Simulation summary

hexagonal zinc telluride (space group P63mc, #186), (10-10) slab, 11.1 Å film; PBEsol; calculated electronic band gap: 1.67 eV [measured: ZnTe (P63mc): band gap = 2.3 eV (nanostructure, micro-photoluminescence of single nanowires at room temperature)]
Al5PAs4 (space group R3m); r2SCAN (remark: doubtful: it includes the strain energy of another functional's geometry); formation energy from the elements: -0.65 eV atom⁻¹
orthorhombic PdSn; r2SCAN; atomic volume: 19.5 Å³ per atom [measured: volume = 18.74 Å³/atom (diffraction)]
ordered Sc0.75Al0.25N (space group R-3m, #166), (11-20) slab, 6.3 Å film; r2SCAN; VBM depth below vacuum: 3.85 eV
Sr2ZrTiO6 (space group P4/mmm, #123); revPBE; atomic volume: 13.6 Å³ per atom
ThRhGa (space group P31m, #157); r2SCAN; density of states N(E) averaged over approximately EF ± 0.4 eV: 0.609 states/eV per atom
1T-titanium(IV) telluride, 2D form, 2 layers; r2SCAN+D3(BJ); density of states N(E) averaged over approximately EF ± 0.2 eV: 0.395 states/eV per atom
Tl2CdSnTe4 (space group I-42m, #121), (1 0 0) slab, 4.3 Å film; PBE; EA: 4.51 eV
TiSnO4 (space group P21/c, #14); rigid-ion Morse (force field); atomic volume: 10.5 Å³ per atom
BiSbSe2Te, substitutional phosphorus on the selenium site (PSe) (next to 1 Bi and 2 Sb) in a sheet, 1 in 8; PBE+D3; WF: 5.44 eV
ordered In0.75Ga0.25S (space group Cm, #8), 2D form, 1 layer; LDA (remark: doubtful); EA: 4.45 eV
ordered Ta0.5Nb0.5C (space group P-6m2, #187), (11-20) slab, 5.5 Å film; PBEsol; WF: 4.12 eV
ordered Sc0.5In0.5N (space group P3m1, #156), substitutional carbon on the nitrogen site (CN) (next to 3 In and 1 Sc), 1 in 18; r2SCAN; a-axis lattice constant: 3.565 Å; lattice parameter c: 5.453 Å; doped-site bond distance d_avg, averaged over the 4 nearest neighbours: 2.188 Å; relative change in volume per atom: 0.482 %
W2MoCrN4 (space group P-3m1, #164); r2SCAN (remark: doubtful); density of states N(E) averaged over approximately EF ± 0.4 eV: 0.463 states/eV per atom
Cu2TlTe2 (space group I4/mmm, #139), (1 0 1) slab, 3.9 Å film; PBE; WF: 4.93 eV
TaNbTiN3 (space group P3, #143), neutral missing tantalum atom (VTa), 36-atom cell; PBEsol; density of states N(E) averaged over approximately EF ± 0.4 eV: 0.316 states/eV per atom
Pb3SSe2 (space group Immm, #71), (0 0 1) slab, 19.6 Å film; HSE06@PBE (remark: doubtful: the step to a band edge, which was taken from another method's bands, may not hold here); EA: 4.09 eV
WMoS3Se (space group P3m1); HSE06; calculated maximum bandgap in the neighbourhood of the Fermi energy: 1.231 eV; calculated HOMO-LUMO gap: 1.231 eV
Mo6InAs (space group Pm-3), Hg substituting for In, 1 in 4; LDA (remark: doubtful: it includes the strain energy of another functional's geometry); ΔE_sub: 0.44 eV
bcc Fe (space group Im-3m), (001) surface, 5.6 Å film; PBEsol; WF: 4.08 eV [measured: work function = 4.68 eV (bcc, single crystal, (001) face)]
ordered W0.25Mo0.75 (space group Cmmm, #65), (0 1 0) slab, 8.9 Å film; PBEsol (remark: doubtful); density of states N(E) averaged over approximately EF ± 0.2 eV: 0.849 states/eV per atom
Ca3Ag3P2Bi (space group P3, #143), substitutional selenium on the phosphorus site (SeP) (next to 3 Ag and 6 Ca), 1 in 6; PBE; ΔE_sub: -0.15 eV
NaCuO (space group I4/mmm); r2SCAN; calculated electronic band gap: 1.67 eV
Zn6As3BrCl2 (space group P31m); PET-MAD-S 1.6 (machine-learned potential); formation energy from the elements: -0.54 eV atom⁻¹